[HSE06@PBE] GeHf3O8 (P-4m2): calculated widest gap near the Fermi level = 6.127 eV, calculated gap between filled and empty levels = 6.127 eV
[DFT-LDA] NaBiAsBr (R3m), neutral V(Bi), 28-atom cell, μ_i = μ_i(pure element) (remark: doubtful: it includes the strain energy of another functional's geometry): formation energy = 3.1 eV
[MACE-MPA-0 (machine-learned potential)] β-tin Si: volume = 15 Å³/atom; vs experimental value: Si (Fd-3m): volume 20.02 Å³/atom (diffraction)
[r2SCAN0] ordered CdS0.5Se0.5 (P3m1), As(Se), doped with 11.1% arsenic and biaxially strained by -2.4% in the (0001) plane: calculated gap between filled and empty levels = 1.346 eV, net spin moment of the cell = 1 μB, largest spin moment on one atom = 0.280 μB
[rSCAN] scandium aluminum gallium oxide Sc2AlGaO6 (R3) (remark: doubtful: it includes the strain energy of another functional's geometry): energy of mixing from ScAlO3 and ScGaO3 in the R3c structure = 4.809 meV/atom
[revPBE] A-La2O3, (0001) surface, 6.2 Å thin film: ionization energy = 5.5 eV
[DFT (PBE)] lead fluoride PbF2 (Fm-3m), (111) surface, 10.2 Å thin film: calculated smallest direct gap = 4.321 eV; vs experimental value: bulk PbF2 (CaF2 type, Fm-3m): band gap 5.0 eV (approximate)
[DFT (PBE)] GeSi3C3Sn (P3m1), (11-20) surface, 8.5 Å film: electron affinity = 4.2 eV
[DFT (PBEsol)] Li4TaBiNb2O12 (C2): formation energy = -2.3 eV/atom
[DFT (r2SCAN)] HfSn3Se6S2, sheet (remark: doubtful: it includes the strain energy of another functional's geometry): energy of mixing from HfSn3Se8 and HfSn3S8 as such sheets = -0.614 meV/atom
[DFT (r2SCAN)] fcc Ti, (110) surface, 5.7 Å thin film: surface energy = 2.0 J/m2; vs experimental value: Ti (P63/mmc): mean surface energy 1.7 J/m²
[DFT (r2SCAN)] CdI2, Al substituting for Cd in a sheet, under +2.25% of biaxial strain in its plane, 25% Al: electron affinity = 4.3 eV